{"compound": "FeNi", "space_group": "R-3m", "lab value": "FeNi (P4/mmm): volume 11.49 Å³/atom (diffraction)", "method": "PET-OMat-S (machine-learned potential)", "volume [Å³ per atom]": 11.2}
{"compound": "Ti2GaSeS2", "space_group": "C2", "system": "+2.4% [010] uniaxial strain", "method": "PBEsol", "volume [Å³ per atom]": 16.4}
{"compound": "ordered MgS0.25Te0.75", "space_group": "P-4m2", "system": "biaxially strained by +0.75% in the (001) plane", "method": "optB88-vdW", "volume [Å³ per atom]": 31.3}
{"compound": "BaPt3O6", "space_group": "Cmmm", "method": "MACE-MPA-0 (machine-learned potential)", "volume [Å³ per atom]": 13.4}
{"compound": "Hf4ZrN5", "space_group": "I4/m", "method": "PBEsol", "volume [Å³ per atom]": 11.4}
{"compound": "GaAlO3", "space_group": "Cm", "system": "biaxially strained by +2% in the (001) plane", "method": "MACE-MPA-0 (machine-learned potential)", "volume [Å³ per atom]": 10.6}
{"compound": "CoPtNi2Si4", "space_group": "Pm", "system": "biaxially strained by +2.4% in the (001) plane", "method": "SevenNet-0 (machine-learned potential)", "volume [Å³ per atom]": 13.0}
{"compound": "AgGaAsCl", "space_group": "I212121", "method": "MACE-MPA-0 (machine-learned potential)", "volume [Å³ per atom]": 27.3}
{"compound": "Au3Al", "space_group": "Pm-3m", "method": "EAM (force field)", "volume [Å³ per atom]": 17.0}
{"compound": "In4O4SeS", "space_group": "P-6m2", "system": "biaxially strained by +1% in the (0001) plane", "method": "r2SCAN", "volume [Å³ per atom]": 15.5}
{"compound": "ZnSnO2", "space_group": "Pm", "system": "biaxially strained by +0.75% in the (001) plane", "method": "PBE", "volume [Å³ per atom]": 15.8}
{"compound": "VPtTe4", "space_group": "P2/m", "system": "external pressure of 6 GPa", "method": "PBE", "volume [Å³ per atom]": 24.4}
{"compound": "CaCu5-type LaCo5", "system": "-1% [1-100] uniaxial strain", "lab value": "unstrained LaCo5 (P6/mmm): volume 14.96 Å³/atom (diffraction)", "method": "PBEsol", "volume [Å³ per atom]": 13.7}
{"compound": "SnSi2GeO8", "space_group": "C2", "system": "+2.4% uniaxial strain along [010]", "method": "PBEsol", "volume [Å³ per atom]": 15.6}
{"compound": "W2Ga3", "space_group": "P4/m", "method": "PET-OMat-S (machine-learned potential)", "volume [Å³ per atom]": 15.6}
{"compound": "Li3Sb", "space_group": "Fm-3m", "system": "-2.4% biaxial strain in the (111) plane", "lab value": "unstrained Li3Sb (Fm-3m): volume 17.75 Å³/atom (diffraction)", "method": "PBEsol", "volume [Å³ per atom]": 16.4}
{"compound": "Ru3NiGe6", "space_group": "P-4c2", "method": "PBE", "volume [Å³ per atom]": 15.4}
{"compound": "Cs2PbZnBr6", "space_group": "I4/m", "method": "PET-OMat-S+D3(BJ) (machine-learned potential)", "volume [Å³ per atom]": 34.8}
{"compound": "YGa2N3", "space_group": "P3m1", "method": "LDA", "volume [Å³ per atom]": 13.1}
{"compound": "GaInB2As4", "space_group": "P4/mmm", "method": "PET-OMAD-S (machine-learned potential)", "volume [Å³ per atom]": 17.0}
{"compound": "HfZrTi2S8", "space_group": "Cmm2", "method": "MACE-MPA-0 (machine-learned potential)", "volume [Å³ per atom]": 21.3}
{"compound": "GdCo2Si2", "space_group": "I4/mmm", "system": "-2.4% uniaxial strain along [001]", "method": "MACE-MPA-0 (machine-learned potential)", "volume [Å³ per atom]": 14.8}
{"compound": "rock-salt KCl", "space_group": "Fm-3m", "lab value": "volume 31.15 Å³/atom (diffraction)", "method": "PBEsol", "volume [Å³ per atom]": 30.5}
{"compound": "ordered CdSe0.5S0.5", "space_group": "P-4m2", "method": "PBEsol+D3(BJ)", "volume [Å³ per atom]": 25.5}